Computed values

TiSn3O8 (space group Immm) (-3% uniaxial strain along [100]) was studied in rigid-ion Morse (force field), where its volume per atom equals 11 Å3/atom.
Within HSE03, GaAl2As2Sb (space group P3m1) (on the lattice of GaAl2P2Sb) is found to have a theoretical bandgap energy of 0.9 eV.
TaCr3VN5 (space group Cm) (+1.2% uniaxial strain along [010]) was studied in GGA-PBEsol, where its DOS within ~0.2 eV of EF equals 0.703 states/eV per atom, its strain-induced change in total energy equals 2.156 meV per atom and its σ (uniaxial, tension positive) equals 6.796 GPa.
HfTiSiGe (space group #6) was studied in GGA-PBE, where its DOS within ~0.2 eV of EF equals 0.256 states/eV per atom.
Within GFN1-xTB (tight binding), W2MoS6 (space group #156) (+1.5% equibiaxial strain in (0001)) (remark: doubtful: it relaxed to a cell whose proportions differ from the given one's by over 8%; without LO-TO splitting) is found to have a top zone-centre optical mode of 437 cm⁻¹.
Within GGA-PBE, PbTi2SnS6 (space group #123) is found to have a volume per atom of 22 Å3/atom.
Within PET-OMat-S (machine-learned potential), ytterbium (Yb) (space group #194) is found to have a volume per atom of 30 Å3/atom. In experiments on Yb (Fm-3m), the volume is 41.28 Å³/atom (diffraction).
Within GGA-PBEsol, PbBrI (space group #216) (at 4 GPa) is found to have a Voigt–Reuss–Hill shear modulus of 6.78 GPa, a modulus of elasticity (Hill average) of 19.47 GPa, an elastic modulus C11 of 85.52 GPa, an elastic modulus C12 of 33.53 GPa and an elastic modulus C44 of 1.43 GPa.
Within r²SCAN, BaLu2Ni2O7 (space group C2/m) is found to have a net magnetic moment μ of 0.2 μB/atom.
Within r²SCAN, TiWZrC2 (space group #160) is found to have a DOS within ~0.2 eV of EF of 0.296 states/eV per atom.
Within PBE0, Zn7S4Se3 (space group #160) (R3m ordering, 43% unlike pairs) (remark: doubtful: it includes the strain energy of another functional's geometry) is found to have a ΔE relative to the R3m ordered structure (29% unlike pairs) of 0.147 meV per atom.
PbSi4C5 (space group #156) was studied in GGA-PBE, where its heat of formation equals 0.3 eV per atom.
Within PET-OMat-S (machine-learned potential), In2GaSb3 (space group #44) (uniaxial strain ε = +1.2% along [100]) is found to have a strain-induced change in total energy of 0.756 meV per atom and a σ (uniaxial, tension positive) of 0.598 GPa.
Within GGA-PBEsol, NbSiC2 (space group #156) (under uniaxial strain of +2% in the [11-20] direction, other dimensions fixed) is found to have a mean NN distance of 1.971 Å, a shortest center-to-vertex distance in the C coordination polyhedron of 1.904 Å and a maximum distance from C to its first-shell neighbors of 2.172 Å.
Within GGA-PBEsol, Hf5CuSn3 (space group #193) (at 8 GPa) is found to have an a of 8.337 Å, a c-axis lattice parameter of 5.636 Å, a density of 12.85 g/cc, a mean NN distance of 2.738 Å, a shortest center-to-vertex distance in the Hf coordination polyhedron of 2.613 Å and a maximum distance from Hf to its first-shell neighbors of 2.997 Å. Measurements on Hf5CuSn3 (P63/mcm) at ambient pressure find a = 8.51 Å (X-ray powder diffraction).
Ca2Y2CBi2 (space group P-6m2) was studied in GGA-PBEsol, where its volume per atom equals 29 Å3/atom.
Within PBE+D3(BJ), Hg3S2Se (space group #5) is found to have a wavenumber of the lowest-lying optical phonon at the Brillouin zone centre (negative if imaginary) of 31.58 cm⁻¹.
lithium nickel dioxide (LiNiO2) (space group #74) was studied in GGA-PBE, where its density equals 4.883 g/cc, its mean NN distance equals 1.963 Å, its a equals 5.680 Å, its lattice parameter b equals 8.245 Å and its c-axis lattice parameter equals 5.672 Å. In experiments on LiNiO2 (rhombohedral CsCl2I type, R-3m), the density is 4.81 g/cm³.
Within r²SCAN, In2GaAlO6 (space group #8) (-1.2% equibiaxial strain in (100)) is found to have a strain-induced change in total energy of 2.306 meV per atom and a mean in-plane stress σ∥ (positive = tensile) of -2.571 GPa.
In3GaN4 (space group #156) (+2.4% equibiaxial strain in (10-10)) was studied in vdW-DF-cx, where its strain-induced change in total energy equals 11.47 meV per atom and its mean in-plane stress σ∥ (positive = tensile) equals 5.084 GPa.
Within GGA-PBEsol, sodium lanthanum disulfide (NaLaS2) (space group #166) (at 4.5 GPa) is found to have a Voigt–Reuss–Hill shear modulus of 31.27 GPa, a modulus of elasticity (Hill average) of 80.15 GPa, an elastic modulus C11 of 122.5 GPa, an elastic modulus C12 of 44.08 GPa and an elastic modulus C13 of 45.29 GPa.
Ti2CN (space group #123) was studied in r²SCAN, where its D(EF) equals 0.303 states/eV per atom and its average Fermi velocity equals 6.287 10⁵ m/s.
Co3NiSiPb (space group #156) (uniaxial strain ε = -1.5% along [0001]) was studied in GGA-PBEsol, where its a equals 3.946 Å, its c-axis lattice parameter equals 5.647 Å, its density equals 10.27 g/cc, its mean NN distance equals 2.344 Å, its shortest center-to-vertex distance in the Pb coordination polyhedron equals 2.604 Å and its maximum distance from Pb to its first-shell neighbors equals 3.162 Å.
Within PBE+D3(BJ), 3R-moly disulfide (space group #160) (+1% equibiaxial strain in (0001)) (remark: without LO-TO splitting) is found to have a top zone-centre optical mode of 458 cm⁻¹. Measurements on unstrained MoS2 (P63/mmc) find a highest zone-centre phonon of 470 cm⁻¹ (300 K, infrared reflectivity).
TaNbNi2Al4 (space group #8) (+2.25% equibiaxial strain in (001)) was studied in GGA-PBEsol, where its DOS within ~0.2 eV of EF equals 0.778 states/eV per atom, its strain-induced change in total energy equals 6.061 meV per atom and its mean in-plane stress σ∥ (positive = tensile) equals 2.914 GPa.
Ba3Au2 (space group #148) (-2% equibiaxial strain in (0001)) was studied in GGA-PBEsol, where its a equals 9.748 Å, its c-axis lattice parameter equals 19.28 Å, its density equals 7.592 g/cc, its mean NN distance equals 3.274 Å, its shortest center-to-vertex distance in the Au coordination polyhedron equals 3.259 Å and its maximum distance from Au to its first-shell neighbors equals 3.553 Å.
Within rVV10, WZrS2Te2 (space group #187) (under biaxial strain of +1.5% in the (0001) plane, other dimensions fixed) is found to have a mean NN distance of 2.704 Å, a shortest center-to-vertex distance in the S coordination polyhedron of 2.628 Å and a maximum distance from S to its first-shell neighbors of 2.628 Å.
Within BLYP, cesium lanthanum lithium bromide (Cs2LiLaBr6) (space group #225) (using the Cs2LiLaCl6 cell parameters) is found to have a theoretical bandgap energy of 3.8 eV.
Within r²SCAN, ZrNbAg2 (space group Amm2) is found to have a heat of formation of 0.2 eV per atom.
Within DFT-LDA, NaCrSe2 (space group #166) (remark: doubtful: it includes the strain energy of another functional's geometry) is found to have a heat of formation of -0.8 eV per atom.
Ti2SiGe (space group #12) (-1% equibiaxial strain in (001)) was studied in PET-MAD-S 1.6 (machine-learned potential), where its volume per atom equals 15 Å3/atom.
Within PET-OMAD-S (machine-learned potential), RuGa (space group #221) (using the RuSi cell parameters) is found to have a Voigt–Reuss–Hill shear modulus of 121.8 GPa, a modulus of elasticity (Hill average) of 322.8 GPa, an elastic modulus C11 of 422.3 GPa, an elastic modulus C12 of 250.9 GPa, an elastic modulus C44 of 154.1 GPa and a Poisson's ratio (Hill) of 0.325.